Computed values

Measurements on CaMoO4 (I41/a) find a = 5.226, c = 11.43 Å (scheelite, 298 K, X-ray diffraction).
Task: estimate the DFT (PBE) result for scheelite-type calcium molybdate in I4₁/a.
Answer: lattice constant a 5.282 Å and lattice constant c 11.571 Å

When AgInS2 (I-42d) is measured, the volume is 24.16 Å³/atom (diffraction).
Q: What does optB88-vdW give for chalcopyrite silver indium sulfide?
A: The volume is 25 Å³ per atom.

Q: What does PBE0 give for perovskite gadolinium manganite?
A: The net moment is 0.6 μB per atom.

Experimentally, SrZrO3 (Pnma) has a formation enthalpy of -422.6 kcal/mol (298 K).
Task: estimate the vdW-DF2 result for SrZrO3 in Pnma.
Answer: energy of formation -3.7 eV per atom

Q: What does r²SCAN+D3 give for scheelite-type lithium gadolinium fluoride?
A: The calculated least direct gap is 6.59 eV.

In experiments on SrS (Fm-3m), the formation enthalpy is -473 kJ/mol, or -2.45 eV/atom (298 K, thermochemical tables).
Q: What does PET-OMat (a learned potential that was trained on PBE), at its own relaxed structure and not DFT's give for rock-salt SrS in Fm-3m?
A: The energy of formation is -2.1 eV per atom.

As measured, Ag2Mo2O7 (P-1) has a smallest direct gap of 2.71 eV (diffuse reflectance).
Q: What does r²SCANh give for triclinic silver dimolybdate?
A: The calculated least direct gap is 2.97 eV.

Task: estimate the RPBE result for orthorhombic praseodymium scandate.
Answer: electronic permittivity 4.89